Q: What does r²SCANh give for Zn3Al3Si2TaO14 [P321]?
A: The calculated band-gap energy is 4.9 eV.

Q: What does v2-sregTM give for ZrTiZnGa [I-4m2] (-2.4% biaxial strain in the (001) plane)?
A: The calculated band-gap energy is 0.0 eV.

Q: What does GAM give for Si2GeC3 [Cm] (Cm order with 50% unlike pairs)?
A: The calculated band-gap energy is 2.6 eV.

Task: estimate the DFT-PBEsol result for MnCo2Ni8 [C2/m].
Answer: calculated band-gap energy 0.0 eV

Q: What does DFT-HSE06 give for Cd4MgHgSe4Te2 [Pmm2]?
A: The calculated band-gap energy is 1.1 eV.

Q: What does DFT-HSE06 give for CaSF [C2/m]?
A: The calculated band-gap energy is 3.5 eV.

Task: estimate the DFT-PBEsol result for La2Ni4InSi3 [P-4m2] (-4.5% uniaxial strain along [100]).
Answer: calculated band-gap energy 0.0 eV

Task: estimate the DFT-r2SCAN result for WRu4Al3 [Cmmm].
Answer: calculated band-gap energy 0.0 eV

Q: What does DFT-HSE06 give for 2H-tungsten ditelluride [P6_3/mmc]?
A: The calculated band-gap energy is 1.3 eV.
Experimentally, WTe2 (1T' monolayer, Pmn21) has a band gap of 0.06 eV (monolayer, film, ARPES).

Task: estimate the SCAN+rVV10 result for C5H7N11O6 [P-1] (at 4 GPa).
Answer: calculated band-gap energy 1.7 eV

Q: What does GFN1-xTB (tight binding) give for TaW3Se8 [P-6m2] (-1% uniaxial strain along [11-20])?
A: The calculated band-gap energy is 0.0 eV.

Q: What does DFT-HSE06 give for MgZn3Hg2S6 [P1]?
A: The calculated band-gap energy is 2.4 eV.